First-principles data

crystal	symmetry	experiment	method	result
tetragonal BeNiTi$_{4}$	P4/mmm	-	r²SCAN+rVV10	net moment 0.00 μB per atom
orthorhombic AuLiS	Cmcm	-	r²SCAN+rVV10	net moment 0.00 μB per atom
monoclinic NiSiP$_{4}$	P2$_{1}$/c	-	r2SCAN	net moment 0.00 μB per atom
hexagonal Ir$_{3}$LaB$_{2}$	P6/mmm	volume = 13.82 Å³/atom (diffraction)	r2SCAN	volume 13.9 Å³ per atom
trigonal RbP$_{2}$N$_{3}$F$_{2}$	P31m	-	r2SCAN	volume 14.4 Å³ per atom
orthorhombic BeCsCl$_{3}$	Pnma	-	r²SCAN+rVV10	volume 27.1 Å³ per atom
monoclinic NaZn(CO$_{3}$)(OH)	Pc	-	r²SCAN+rVV10	density 3.34 g/cm³; energy above competing phases 0 meV/atom; cohesive energy 4.67 eV/atom
CoReO4	Cmmm	-	r²SCAN+U	density 7.99 g/cm³; energy above competing phases 2 meV/atom
trigonal MnLiNaS$_{2}$	P3m1	-	r2SCAN	calculated band gap 2.39 eV
Na3Mn3BiP2	C2/m	-	r²SCAN+rVV10	calculated band gap 0.81 eV
β-iron(II) sulphate	-	volume = 11.81 Å³/atom (293 K, diffraction)	r²SCAN+U	volume 11.9 Å³ per atom
SrMg2Ge2	I4/mmm	-	r2SCAN	energy of formation -0.53 eV per atom
RbNiO	Cmcm	-	r2SCAN	volume 22.6 Å³ per atom
monoclinic MgAg$_{2}$F$_{8}$	C2/m	-	r2SCAN	volume 13.1 Å³ per atom
monoclinic CuZnO$_{4}$H$_{4}$	Pc	-	r²SCAN+rVV10	energy of formation -1.10 eV per atom
tetragonal MnSrSb$_{2}$	P4/nmm	-	r2SCAN	density 5.63 g/cm³; energy above competing phases -32 meV/atom; cohesive energy 3.29 eV/atom; states at Fermi level 0.16 per eV per atom